Calculated properties

At the SevenNet-l3i5+D3(BJ) (machine-learned potential) level, LiCd₅O₃F₅ (R3m) (under biaxial strain of +1% in the (0001) plane) shows a volume per atom of 15 Å^3/atom.
According to GGA-PBEsol, pyrite-type TiO2 (Pa-3) has a volume per atom of 9 Å^3/atom. When TiO2 (P42/mnm) is measured, the volume is 10.40 Å³/atom (diffraction).
According to GGA-PBEsol, Ba₃Al₂In₂ (Immm) has a volume per atom of 36 Å^3/atom.
According to PBE+D3(BJ), selenium disulfide (C2) (under biaxial strain of +2% in the (010) plane) has a volume per atom of 24 Å^3/atom.
At the PBE+D3(BJ) level, TaPtSe₄ (C2/c) (ε_[010] = -0.75%, uniaxial) shows a volume per atom of 21 Å^3/atom.
At the LDA level, Ti₂N₂S (Cmc2₁) (under an applied pressure of 8 GPa) shows a volume per atom of 14 Å^3/atom.
According to rigid-ion Morse (force field), ordered Sn₀.₅Si₀.₅O₂ (P2₁/c) (under an applied pressure of 5 GPa) has a volume per atom of 10 Å^3/atom.
According to GGA-PBE, Be₅ZnO₆ (Cm) (under biaxial strain of -1% in the (001) plane) has a volume per atom of 8 Å^3/atom.